alpha-HC(NH2)2SnI3 (Amm2): theory against experiment

Volume
- calculated, LDA: 19.46 Å³/atom
- calculated, r²SCAN: 21.46 Å³/atom
- calculated, r²SCAN+rVV10: 20.58 Å³/atom
- calculated, PET-OMat-S (machine-learned potential): 22.2 Å³/atom
- calculated, PBEsol: 20.48 Å³/atom
- calculated, PBE+D3: 20.98 Å³/atom
- calculated, SevenNet-l3i5 (machine-learned potential): 21.87 Å³/atom
- measured: 21.13 Å³/atom (340 K, diffraction)